First-principles data

## W4O24P5 (space group Cc, no. 9)
r2SCAN+U results
band gap pressure coefficient: -10.7 meV/GPa
theoretical volume deformation potential of the band gap aV: 0.56 eV
theoretical volume deformation potential of the minimum direct band gap: 0.56 eV
bulk modulus: 52.5 GPa

## PtBa2H6 (space group Cmce, no. 64)
DFT-r2SCAN results
band gap pressure coefficient: -46.1 meV/GPa
theoretical volume deformation potential of the band gap aV: 1.80 eV
theoretical volume deformation potential of the minimum direct band gap: 1.60 eV
bulk modulus: 39.0 GPa

## Fe2BaO4 (space group Cmc21, no. 36)
r2SCAN+U results
band gap pressure coefficient: -10.3 meV/GPa
theoretical volume deformation potential of the band gap aV: 0.74 eV
theoretical volume deformation potential of the minimum direct band gap: 0.98 eV
d(log moment)/d(log volume): 0.08
bulk modulus: 71.5 GPa

## Mn4Cs3P12O36 (space group Cm, no. 8)
r2SCAN+U results
band gap pressure coefficient: -29.1 meV/GPa
theoretical volume deformation potential of the band gap aV: 0.97 eV
theoretical volume deformation potential of the minimum direct band gap: 1.17 eV
d(log moment)/d(log volume): 0.01
bulk modulus: 33.4 GPa

## TaRb2Te3 (space group P-1, no. 2)
r2SCAN+rVV10 results
band gap pressure coefficient: -25.3 meV/GPa
theoretical volume deformation potential of the band gap aV: 0.34 eV
theoretical volume deformation potential of the minimum direct band gap: 0.97 eV
bulk modulus: 13.6 GPa

## Ca2GeO4 (space group Pnma, no. 62)
DFT-r2SCAN results
band gap pressure coefficient: 37.5 meV/GPa
theoretical volume deformation potential of the band gap aV: -3.44 eV
theoretical volume deformation potential of the minimum direct band gap: -3.29 eV
bulk modulus: 91.7 GPa

## Magnéli phase Ti6O11
r2SCAN+U results
band gap pressure coefficient: -10.3 meV/GPa
theoretical volume deformation potential of the band gap aV: 2.03 eV
d(log moment)/d(log volume): 0.45
bulk modulus: 197 GPa

## C9H11Cl2NO2 (space group C2/m, no. 12)
r2SCAN+rVV10 results
band gap pressure coefficient: -127 meV/GPa
theoretical volume deformation potential of the band gap aV: 1.39 eV
theoretical volume deformation potential of the minimum direct band gap: 1.15 eV
bulk modulus: 10.9 GPa

## C14H12MnNO3 (space group P-1, no. 2)
r2SCAN+rVV10 results
band gap pressure coefficient: 5.9 meV/GPa
theoretical volume deformation potential of the band gap aV: -0.07 eV
theoretical volume deformation potential of the minimum direct band gap: 0.18 eV
bulk modulus: 11.9 GPa

## C11H10Cu2I2N2S (space group P-1, no. 2)
r2SCAN+rVV10 results
band gap pressure coefficient: -11.3 meV/GPa
theoretical volume deformation potential of the band gap aV: 0.17 eV
theoretical volume deformation potential of the minimum direct band gap: 0.12 eV
bulk modulus: 15.3 GPa

## vacancy-ordered double perovskite PtCs2Br6
r2SCAN+rVV10 results
band gap pressure coefficient: -136 meV/GPa
theoretical volume deformation potential of the band gap aV: 2.12 eV
theoretical volume deformation potential of the minimum direct band gap: 2.05 eV
bulk modulus: 15.6 GPa

## WSr2O5 (space group Pnma, no. 62)
DFT-r2SCAN results
band gap pressure coefficient: 9.2 meV/GPa
theoretical volume deformation potential of the band gap aV: -0.93 eV
theoretical volume deformation potential of the minimum direct band gap: -1.06 eV
bulk modulus: 102 GPa

## double perovskite ScCa2SbO6
DFT-r2SCAN results
band gap pressure coefficient: 42.4 meV/GPa
theoretical volume deformation potential of the band gap aV: -6.93 eV
theoretical volume deformation potential of the minimum direct band gap: -7.61 eV
bulk modulus: 163 GPa

## CaZn3O4 (space group Amm2)
DFT-r2SCAN results
band gap pressure coefficient: 10.4 meV/GPa
theoretical volume deformation potential of the band gap aV: -1.21 eV
theoretical volume deformation potential of the minimum direct band gap: -1.71 eV
bulk modulus: 116 GPa

## Zn2SrF6 (space group C2/m, no. 12)
DFT-r2SCAN results
band gap pressure coefficient: 23.6 meV/GPa
theoretical volume deformation potential of the band gap aV: -1.49 eV
theoretical volume deformation potential of the minimum direct band gap: -1.87 eV
bulk modulus: 63.2 GPa

## SrLaAuS3 (space group Cmcm)
DFT-r2SCAN results
band gap pressure coefficient: 25.3 meV/GPa
theoretical volume deformation potential of the band gap aV: -1.31 eV
theoretical volume deformation potential of the minimum direct band gap: -1.31 eV
bulk modulus: 51.7 GPa

## Ag2Al2GeO6 (space group C2/m)
DFT-r2SCAN results
band gap pressure coefficient: 21.8 meV/GPa
theoretical volume deformation potential of the band gap aV: -2.97 eV
theoretical volume deformation potential of the minimum direct band gap: -2.52 eV
bulk modulus: 136 GPa

## Pd2AgF11 (space group Ibam, no. 72)
r2SCAN+rVV10 results
band gap pressure coefficient: -1.9 meV/GPa
theoretical volume deformation potential of the band gap aV: 0.03 eV
theoretical volume deformation potential of the minimum direct band gap: 0.29 eV
bulk modulus: 18.3 GPa

## Ir2Y5O12 (space group C2/m, no. 12)
DFT-r2SCAN results
band gap pressure coefficient: -4.0 meV/GPa
theoretical volume deformation potential of the band gap aV: 0.66 eV
theoretical volume deformation potential of the minimum direct band gap: 0.56 eV
d(log moment)/d(log volume): 0.02
bulk modulus: 163 GPa

## scheelite-type MoBaO4
DFT-r2SCAN results
band gap pressure coefficient: 1.2 meV/GPa
theoretical volume deformation potential of the band gap aV: -0.08 eV
theoretical volume deformation potential of the minimum direct band gap: -0.08 eV
bulk modulus: 63.2 GPa
observed: bulk modulus = 56 GPa (scheelite, high-pressure synchrotron powder X-ray diffraction)

## Ba3SnNb2O9 (space group P-3m1)
DFT-r2SCAN results
band gap pressure coefficient: -121 meV/GPa
theoretical volume deformation potential of the band gap aV: 12.4 eV
theoretical volume deformation potential of the minimum direct band gap: 12.4 eV
bulk modulus: 103 GPa

## K4V2O3(SO4)4 (space group P-1)
DFT-r2SCAN results
band gap pressure coefficient: 12.0 meV/GPa
theoretical volume deformation potential of the band gap aV: -0.27 eV
theoretical volume deformation potential of the minimum direct band gap: -0.31 eV
bulk modulus: 22.5 GPa

## C16H20AuN4NaO4S6 (space group P-1, no. 2)
r2SCAN+rVV10 results
band gap pressure coefficient: -49.6 meV/GPa
theoretical volume deformation potential of the band gap aV: 0.61 eV
theoretical volume deformation potential of the minimum direct band gap: 0.61 eV
bulk modulus: 12.4 GPa

## CaBiB2O6 (space group R-3, no. 148)
DFT-r2SCAN results
band gap pressure coefficient: -0.2 meV/GPa
theoretical volume deformation potential of the band gap aV: 0.02 eV
theoretical volume deformation potential of the minimum direct band gap: -5.81 eV
d(log moment)/d(log volume): 0.15
bulk modulus: 99.9 GPa

## WNiMg2O6 (space group R3, no. 146)
r2SCAN+U results
band gap pressure coefficient: -6.5 meV/GPa
theoretical volume deformation potential of the band gap aV: 1.10 eV
theoretical volume deformation potential of the minimum direct band gap: 1.04 eV
d(log moment)/d(log volume): 0.05
bulk modulus: 169 GPa

## Ba4SiP4 (space group P42/nmc, no. 137)
r2SCAN+rVV10 results
band gap pressure coefficient: -32.0 meV/GPa
theoretical volume deformation potential of the band gap aV: 1.42 eV
theoretical volume deformation potential of the minimum direct band gap: 1.03 eV
bulk modulus: 44.2 GPa

## Al7InN8 (space group Cm, no. 8)
DFT-r2SCAN results
band gap pressure coefficient: 34.5 meV/GPa
theoretical volume deformation potential of the band gap aV: -6.87 eV
bulk modulus: 199 GPa

## GaPtS (space group P21, no. 4)
DFT-r2SCAN results
band gap pressure coefficient: 6.2 meV/GPa
theoretical volume deformation potential of the band gap aV: -0.78 eV
theoretical volume deformation potential of the minimum direct band gap: -0.14 eV
bulk modulus: 127 GPa

## V2NaKO6 (space group C2/c, no. 15)
DFT-r2SCAN results
band gap pressure coefficient: -0.6 meV/GPa
theoretical volume deformation potential of the band gap aV: 0.02 eV
theoretical volume deformation potential of the minimum direct band gap: -0.07 eV
bulk modulus: 37.9 GPa

## BaSi2O4(OH)2·2H2O (space group P21/c)
DFT-r2SCAN results
band gap pressure coefficient: 96.8 meV/GPa
theoretical volume deformation potential of the band gap aV: -4.19 eV
theoretical volume deformation potential of the minimum direct band gap: -4.19 eV
bulk modulus: 43.3 GPa

## Sn2VF6 (space group C2/m)
r2SCAN+U+rVV10 results
band gap pressure coefficient: -80.2 meV/GPa
theoretical volume deformation potential of the band gap aV: 2.03 eV
d(log moment)/d(log volume): 0.02
bulk modulus: 25.3 GPa

## Pt2AgSe3 (space group P-3m1, no. 164)
DFT-r2SCAN results
band gap pressure coefficient: -39.6 meV/GPa
theoretical volume deformation potential of the band gap aV: 2.35 eV
theoretical volume deformation potential of the minimum direct band gap: 3.01 eV
bulk modulus: 59.4 GPa